Simulation summary

Task: estimate the hybrid DFT (HSE06) result for GaAlB2O6 [C2/c].
Answer: computed least direct gap 7.21 eV

Q: What does hybrid DFT (HSE06) give for NbYBa2O6 [I4/m, no. 87]?
A: The computed least direct gap is 4.60 eV.
When NbYBa2O6 (Fm-3m) is measured, the band gap is 3.8 eV (powder, diffuse reflectance).